Calculated properties

formula & space group & case & theory & remark & result & lab value \\
\hline
HfRh3Ge2 & P63/mmc & Nb substituting for Hf, 1 in 6 & r2SCAN+SOC & - & substitution energy E_sub 1.47 eV & - \\
PtNi4CuAl4 intermetallic & Amm2 & (010)-oriented surface, t_film = 5.7 Å & HSE06 & - & D(E) averaged from about 0.2 eV below to about 0.2 eV above EF 0.423 states/eV per atom & - \\
SrBiSe2F & - & Si substituting for Bi in a sheet, 1 in 4 & HSE06 & doubtful & work function Φ 4.70 eV & - \\
ScFeIrRh & F-43m & (110) surface, 6.5 Å film & PET-OMat-S (machine-learned potential) & - & γ_surf 1.60 J/m2 & - \\
tungsten nickel nitride (W3Ni2N) & P4132 & point defect O_N, 1-in-4 replacement & HSE06 & - & D(E) averaged from about 0.4 eV below to about 0.4 eV above EF 0.346 states/eV per atom & - \\
CeH2P2O6 & P-3m1 & - & MACE-MPA-0+D3(BJ) (machine-learned potential) & - & mean atomic volume 14.9 Å3/atom & volume 14.28 Å³/atom (293 K, diffraction) \\
cesium sodium lithium telluride (Cs2NaLiTe2) & P-4m2 & - & BEEF-vdW & - & mean atomic volume 39.8 Å3/atom & - \\
Hf2Se3 & Cc & P substituting for Se (site 3 of 6), 1 in 24 & PBEsol & - & substitution energy E_sub 0.42 eV & - \\